Calculated properties

crystal	symmetry	case	functional	remark	result	measured
Cd3 S1 Se1 Te1	Cc	-	PBE+D3(BJ)	-	theoretical E_gap 0.62 eV	-
Cu2 O7 Ta2	C2	-	rSCAN	doubtful: it includes the strain energy of another functional's geometry	E_f -2.08 eV per atom	-
Nb2 O6 Sr1	P4/mmm	-	r2SCAN	doubtful	electron effective mass m* 0.43 mₑ	-
Cr1 Hf1 N3 Zr1	P3m1	-	BLYP	doubtful: it includes the strain energy of another functional's geometry	E_f -1.44 eV per atom	-
Be1 Br1 Cl1	Ima2	-	HSE06@PBE	-	theoretical direct band gap 7.047 eV	-
Pd1 Pt3 Si4	Pm	+1% axial strain in the [100] direction	SevenNet-0 (machine-learned potential)	-	V/N 15.4 A^3/atom	-
zinc-blende Si0.5Ge0.5	-	under biaxial strain of +1% in the (001) plane	GFN1-xTB (tight binding)	without LO-TO splitting	highest-frequency Γ mode without LO–TO splitting 326 cm⁻¹	Si0.5Ge0.5 (diamond-type random alloy, Fd-3m): highest zone-centre phonon 490 cm⁻¹ (film, 300 K, Raman scattering)
K3 Ni1 O8 V2	P-3m1	-	PBE+U	-	net magnetization 0.21 Bohr magnetons per atom	-